{"formula": "orthorhombic V2SiO4", "sg": "Pnma, orthorhombic", "xc": "r2SCAN+U", "shear modulus of elasticity [GPa]": 69, "Young's modulus of elasticity [GPa]": 178}
{"formula": "hexagonal ZrVGe", "sg": "P-62m, hexagonal", "xc": "DFT (r2SCAN)", "enthalpy of formation [eV/atom]": -0.69}
{"formula": "cubic La4H7", "sg": "P-43m, cubic", "xc": "DFT (r2SCAN)", "shear modulus of elasticity [GPa]": 33, "Young's modulus of elasticity [GPa]": 83}
{"formula": "orthorhombic MgRu2Te5", "sg": "Imm2, orthorhombic", "xc": "r2SCAN+rVV10", "enthalpy of formation [eV/atom]": -0.31}
{"formula": "B2 VMn", "xc": "the RPA on formation and cohesion (on r2SCAN's orbitals)", "remark": "from α-Mn", "ΔEf^RPA [eV/atom]": -0.10}
{"formula": "monoclinic Al2NbO5", "sg": "P2, monoclinic", "xc": "DFT (r2SCAN)", "theoretical E_gap [eV]": 0.57}
{"formula": "rhombohedral Bi2Se3", "sg": "R-3c, rhombohedral", "expt.": "Bi2Se3 (tetradymite, R-3m): band gap = 0.27 eV (298 K)", "xc": "r2SCAN+D4", "theoretical E_gap [eV]": 0.87}
{"formula": "tetragonal FeCoAg2", "sg": "P4/nmm, tetragonal", "xc": "DFT (r2SCAN)", "enthalpy of formation [eV/atom]": -0.07}
{"formula": "TiCu3Au2", "sg": "P-1", "xc": "DFT (r2SCAN)", "mass density [g/cm3]": 12.25, "energy above the convex hull of competing phases [meV atom⁻¹]": 69, "cohesive energy [eV/atom]": 4.04, "electronic DOS g(EF) [per eV per atom]": 0.35}
{"formula": "orthorhombic MoN", "sg": "Cmc2_1, orthorhombic", "expt.": "MoN (P63mc): volume = 10.01 Å³/atom (diffraction)", "xc": "DFT (r2SCAN)", "mean atomic volume [Å³ per atom]": 10.1}
{"formula": "tetragonal CrTiN(001)", "sg": "P4/nmm, tetragonal", "xc": "DFT (r2SCAN)", "E_vac − EF [eV]": 3.14}
{"formula": "Ca2SnS4", "sg": "Cmmm", "xc": "the RPA on two polymorphs", "random-phase approximation (RPA) correction to the energy with respect to the initial structure [meV atom⁻¹]": 0.0, "energy with respect to the starting phase in the random-phase approximation [meV atom⁻¹]": 0.0}